Simulation summary

Q: What does r2SCAN give for brannerite-type Ti₂ThO₆ (temperature: 300)?
A: The lattice thermal conductivity along the most conductive direction at 300 K (BTE, r2SCAN) is 5.08 W/(m K), the κL (avg., isotopically pure, 300 K, r2SCAN-BTE) is 3.95 W/(m K), the four-phonon scattering fraction for heat-carrying modes at 300 K from the Boltzmann transport equation with r2SCAN is 16 % and the mean free path above which phonons carry half of the heat at 300 K (Boltzmann transport, r²SCAN) is 22.5 nm.

Q: What does PBEsol, at 300 K with vibrations give for B1 LaP?
A: The finite-temperature volume V at 300 K (DFT-PBEsol, vibrations included) is 26.95 A^3/atom.
In experiments on it, the volume is 27.18 Å³/atom (diffraction).

Q: What does r2SCAN give for Zr2VSb (space group I-42m) (no spin)?
A: The V/N is 20.5 A^3/atom.

Q: What does r2SCAN give for AgNO3 (space group R3c)?
A: The r2SCAN electronic dielectric constant is 3.53.

Task: estimate the r2SCAN result for RhSrSi₂ (space group Cmcm, No. 63).
Answer: density 5.24 g/cc, energy above the convex hull of competing phases 53 meV atom⁻¹, cohesive energy per atom 4.86 eV/atom and density of states at the Fermi energy 0.41 per eV per atom

Task: estimate the PBE0 result for AuCsBr₃ perovskite (space group I4/mmm, No. 139).
Answer: V/N 37.1 A^3/atom

Q: What does r2SCAN give for Pb3Ti2O7 (space group Imm2)?
A: The density is 7.86 g/cc, the energy above the convex hull of competing phases is 37 meV atom⁻¹ and the cohesive energy per atom is 5.43 eV/atom.

Task: estimate the r2SCAN+rVV10 result for SnTlTe₂ (space group R3̄m, No. 166).
Answer: density 7.46 g/cc, cohesive energy per atom 2.99 eV/atom and density of states at the Fermi energy 0.562 per eV per atom